Simulation summary

| formula | space group | system | method | remark | result | observed |
|---|---|---|---|---|---|---|
| monoclinic In₇P₅As₂ | No. 5 | C2 chemical order, 43% hetero-pairs | DFT (PBE) | doubtful: it includes the strain energy of another functional's geometry | energy per atom referenced to the C2-ordered phase with 48% unlike pairs -0.030 meV per atom | - |
| tetragonal HfTiO₄ | No. 115 | - | DFT (r2SCAN) | - | atomic volume 10.4 Å^3/atom | - |
| tetragonal LaYV₂O₆ | No. 123 | - | HSE03 | not the ground state; doubtful | total magnetic moment per atom 0.40 Bohr magnetons per atom | - |
| TaNbMoSi6 | P2 | +1% uniaxial strain along [001] | PET-MAD-S 1.6 (machine-learned potential) | - | atomic volume 14.1 Å^3/atom | - |
| SnGe9 | Imm2 | - | PET-MAD-S 1.6 (machine-learned potential) | - | Hill shear modulus 34.08 GPa; VRH Young's modulus 85.32 GPa; Hill-averaged Poisson ratio 0.252; empirical-model Hv 5.146 GPa; polycrystalline longitudinal elastic wave velocity vl 4.398 km s⁻¹; shear sound speed (polycrystalline) 2.534 km s⁻¹ | - |
| CdSn2Zn3O6 | Pmm2 | - | MACE-MPA-0+D3(BJ) (machine-learned potential) | - | ΔEf -1.24 eV/atom | - |
| orthorhombic Mn₄CoGeC₂ | No. 42 | - | DFT (PBE) | - | ΔEf 0.12 eV/atom | - |
| TaNO | C2/m | +0.8% uniaxial strain along [001] | MACE-MPA-0 (machine-learned potential) | - | atomic volume 13.9 Å^3/atom | unstrained TaNO (C2/m): volume 13.51 Å³/atom (diffraction) |
| tetragonal Fe₂RhNi | No. 123 | [001] axis strained uniaxially by +0.75% | DFT (PBE) | - | density of states within about 0.2 eV of the Fermi energy 1.058 states/eV per atom; spin polarisation of the electronic states near the Fermi level -74.53 %; maximum atom-resolved spin moment 3.170 μ_B; elastic strain energy 0.420 meV per atom; σ (uniaxial, tension positive) 1.301 GPa | - |
| hexagonal PdGe | No. 194 | starting from the NiAs-type structure | PET-OMat-S (machine-learned potential) | - | ΔEf -0.37 eV/atom | - |
| As8Se3S | P3m1 | - | DFT (LDA) | - | density of states within about 0.4 eV of the Fermi energy 0.386 states/eV per atom | - |
| tetragonal TiVO₄ | No. 119 | [001] axis strained uniaxially by -2.4% | DFT (PBE) | - | atomic volume 11.2 Å^3/atom | - |
| rhombohedral InSbNi₂O₆ | No. 146 | +1% equibiaxial strain in (0001) | DFT (PBEsol) | - | total magnetic moment per atom 0.00 Bohr magnetons per atom | - |
| tetragonal Ga₂Te₅ | No. 87 | - | DFT (PBEsol) | - | minimum optical phonon frequency ω_min at the Γ point (imaginary modes negative) 59.27 cm^-1 | - |
| orthorhombic MgZn₃O₄ | No. 38 | - | WC | - | electron effective mass 0.21 m_e | - |
| orthorhombic RbTiOSe | No. 25 | - | SevenNet-0 (machine-learned potential) | doubtful: it relaxed to a cell whose proportions differ from the given one's by over 8% | atomic volume 25.8 Å^3/atom | - |
| monoclinic In₄Ga₃P₃Sb₄ | No. 8 | under 1.5 GPa | PET-MAD-S 1.6 (machine-learned potential) | - | atomic volume 27.4 Å^3/atom | - |
| orthorhombic Mg₂SnSiN₄ | No. 39 | - | MACE-MPA-0 (machine-learned potential) | - | Hill shear modulus 67.69 GPa; VRH Young's modulus 173.6 GPa; maximum zone-centre phonon frequency ω_max of the modelled cell 823.9 cm^-1; configurational energy (I4̄ ordering taken as zero) 37.60 meV per atom; Hill-averaged Poisson ratio 0.282; polycrystalline longitudinal elastic wave velocity vl 7.349 km s⁻¹ | - |
| rhombohedral Ag₂TiWS₆ | No. 146 | - | DFT (PBE) | - | electron effective mass 0.61 m_e | - |
| B2 FeAl | - | - | PET-OMat-S (machine-learned potential) | - | Hill shear modulus 78.03 GPa; VRH Young's modulus 202.4 GPa; C11 213.7 GPa; C12 142.5 GPa; C44 131.0 GPa | Young's modulus 263 GPa (ordered bcc) |
| 4H-ZnS | No. 186 | +1.6% equibiaxial strain in (0001) | PET-OMat-S+D3(BJ) (machine-learned potential) | without LO-TO splitting | highest optical phonon frequency at Γ 339 cm^-1 | unstrained ZnS (F-43m): highest zone-centre phonon 276.9 cm⁻¹ (inelastic neutron scattering at room temperature) |
| rhombohedral SrSn₂As₂ | No. 166 | - | LAK | doubtful: it includes the strain energy of another functional's geometry | ΔEf -0.51 eV/atom | - |
| trigonal MnPtTe₂ | No. 164 | - | DFT (LDA) | - | ΔEf -0.04 eV/atom | - |
| cubic Sn₂HfTiO₆ | No. 225 | - | DFT (PBE) | doubtful: it includes the strain energy of another functional's geometry | ΔEf -2.37 eV/atom | - |